Simulation summary

formula; space group; case; theory; calculated direct gap E_g,dir [eV]; experiment
PbHgTe2; P3m1; -; LDA (VWN); 0.362; -
SrGeMoO6; P312; -0.75% biaxial strain in the (11-20) plane; PBE; 1.946; -
ordered Mg0.5Zn0.5O; R-3m; -1.5% biaxial strain in the (0001) plane; GW (G0W0@PBE); 5.433; Mg0.5Zn0.5O (alloy, P63mc): band gap 4.5 eV (film)
In2SeS; Pm; -3% uniaxial strain along [100], other dimensions held; HSE06@PBE; 1.406; -
hafnium orthosilicate; Pmc2_1; -; PBE0; 7.109; -
cubic perovskite lead metastannate; -; -; AM05; 1.690; PbSnO3 (Fd-3m): band gap 2.8 eV (powder, UV-vis diffuse reflectance)
Ag5SbS4; Cmc2_1; -; HSEsol; 1.326; band gap 1.62 eV (stephanite, powder, diffuse reflectance spectroscopy)
Ga3NSe3; P-62m; at 3 GPa; vdW-DF-cx; 0.501; -
Pb6OTe5; C2/m; +2.4% biaxial strain in the (001) plane, other dimensions held; PBE; 0.612; -
hexagonal zinc telluride; P6_3mc; -; HSE03; 2.095; ZnTe (P63mc): band gap 2.3 eV (nanostructure, micro-photoluminescence of single nanowires at room temperature)
LiPt2InF8; I422; -; PBE; 1.031; -
B3P2As; Imm2; -; HSE06@PBE; 2.583; -
c-boron phosphide; -; +2.25% biaxial strain in the (001) plane; PBE; 3.031; BP (F-43m): smallest direct gap 4.25 eV (film, photo- and electroreflectance)
Ge3Si3N8; C2; +2.4% biaxial strain in the (010) plane, other dimensions held; PBE0@PBE; 4.495; -
AlInGa2O6; R3; on the lattice of ScInGa2O6; PBEsol; 2.203; -
ScCa2TaO6; Pmm2; on the lattice of ScPb2TaO6; r2SCAN+rVV10; 3.424; -